Simulation summary

PBE run on Mg2Zn3O5(100) surface in C2/m, 6.8-Å-thick slab finished: IP = 5.20 eV
PBEsol run on L12-ordered Fe3Pt(111) surface, 4.2-Å-thick slab finished: total magnetic moment per atom = 2.26 μB/atom
PBEsol run on TaNbC in P3m1 (remark: doubtful: it includes the strain energy of another functional's geometry) finished: formation enthalpy = -0.61 eV/atom
PBEsol run on Al6P3Sb2As(100) surface in C2, 6.1-Å-thick slab finished: conduction band minimum below the vacuum level = 4.87 eV
HSE06@PBE run on LiCl in P63mc, (10-10) surface, 13.6 Å film finished: computed band gap E_g = 7.01 eV [experimental value: bulk LiCl (NaCl structure, Fm-3m): band gap 9.5 eV (approximate value)]
PBE run on NaLiCa2H2Si2O8 in P1 (remark: doubtful: it includes the strain energy of another functional's geometry) finished: excess enthalpy over a mechanical mixture of P21 NaCaHSiO4 and P21 LiCaHSiO4 = 1.931 meV/atom
HSE06 run on GaScP2 in P-4m2 finished: computed band gap E_g = 1.48 eV
HSE06@PBE run on zirconium germanate in Cmmm finished: computed lowest direct bandgap = 3.229 eV
EAM (force field) run on L10 NiFe in P4/mmm, (110) surface, 8.8 Å film finished: E_surf = 1.90 J/m^2
PET-MAD-S 1.6+D3(BJ) (machine-learned potential) run on orthorhombic magnesium silicon nitride(010) surface in Pna2_1, 16.2-Å-thick slab finished: E_surf = 2.38 J/m^2
PBEsol run on MoCo2B4 in Immm finished: lattice constant a = 3.007 Å, unit-cell parameter b = 3.034 Å, lattice parameter c = 12.37 Å, mass density = 7.568 g cm⁻³, ⟨d_NN⟩ = 1.926 Å, minimum nearest-neighbour distance = 1.783 Å [experimental value: a = 3.018, b = 3.079, c = 12.57 Å (diffraction, on the paper's own axes)]
r2SCAN run on Mg6ZnO7 in C2/m, Mg-site Ga (site 3 of 3), site fraction 1/18 finished: lattice constant a = 9.915 Å, unit-cell parameter b = 2.989 Å, lattice parameter c = 8.979 Å, average distance from the dopant site to its 6 nearest neighbors = 2.131 Å, volume change per atom = 1.600 %
PBEsol run on TiWGe2Si2(100) surface in C2, 6.2-Å-thick slab finished: E_surf = 1.84 J/m^2
PBE run on zinc-blende cadmium telluride(110) surface, 11.7-Å-thick slab finished: conduction band minimum below the vacuum level = 4.04 eV [experimental value: CdTe (F-43m): electron affinity 4.5 eV (300 K)]
WC run on HgTe in P3221, (10-10) surface, 9.6 Å film finished: IP = 4.62 eV [experimental value: HgTe (F-43m): ionisation energy 5.5 eV (photoelectric threshold)]
r2SCAN run on Ti2VCN2(11-20) surface in P3m1, 8.9-Å-thick slab finished: computed band gap E_g = 0.00 eV
PBEsol run on TiMo2(010) surface in P2_1/m, 4.4-Å-thick slab finished: E_vac − E_F = 4.47 eV
PBE run on WMo(001) surface in Imma, 8.9-Å-thick slab finished: electronic DOS in a window of about ±0.2 eV centered on the Fermi energy = 0.871 states/eV per atom
PBE run on Ti2HfCN2 in I4/mmm, (110) surface, 6.6 Å film finished: E_surf = 1.21 J/m^2
PBEsol run on WGeSi in C2/m, Ge-site In, site fraction 1/12 finished: ΔE_sub = 1.31 eV
PBEsol run on LaLuSi2O7 in C2, Si-site Al, 25% Al substitution finished: total spin magnetic moment of the cell = 0.924 μ_B, largest single-site spin moment (m_max) = 0.196 μ_B
PBE run on Mg2CdZnO4(110) surface in P4mm, 8.8-Å-thick slab (remark: doubtful: it includes the strain energy of another functional's geometry) finished: E_surf = 0.58 J/m^2
PBE run on ε-Au3In(100) surface, 4.7-Å-thick slab finished: E_vac − E_F = 4.56 eV
PW91 run on dinickel germanide in P6_3/mmc finished: computed band gap E_g = 0.00 eV
r2SCAN run on titanium monosilicide in Cmmm finished: electronic DOS in a window of about ±0.2 eV centered on the Fermi energy = 0.519 states/eV per atom, mean magnitude of the group velocity on the Fermi surface = 4.670 10⁵ m/s
SevenNet-l3i5 (machine-learned potential) run on TiTaO4 in P2_1/c finished: G_VRH = 85.90 GPa, E_VRH = 224.0 GPa, max. Γ phonon freq. (computed cell) = 705.1 cm⁻¹
MACE-MPA-0 (machine-learned potential) run on Ba4Al2TaNbO12 in I4/mmm finished: volume = 13.4 Å³ per atom
PBEsol run on Au in Fm-3m finished: lattice constant a = 4.076 Å, mass density = 19.31 g cm⁻³, ⟨d_NN⟩ = 2.882 Å, minimum nearest-neighbour distance = 2.882 Å [experimental value: a = 4.078 Å (fcc), density 19.32 g/cm³ (cast)]
rev-vdW-DF2 run on BN in Fmm2, sheet, 4 layers finished: conduction band minimum below the vacuum level = 2.19 eV [experimental value: BN (cubic, F-43m): electron affinity -0.3 eV]
revPBE+D3(BJ) run on zinc silicon nitride(11-20) surface in R-3m, 5.7-Å-thick slab (remark: doubtful: it includes the strain energy of another functional's geometry) finished: E_surf = 2.68 J/m^2
r2SCAN run on In2AlGaO6 in R3 finished: computed band gap E_g = 2.48 eV
LDA run on 2H-niobium disulphide in P6_3/mmc, sheet, 2-layer stack finished: E_vac − E_F = 6.36 eV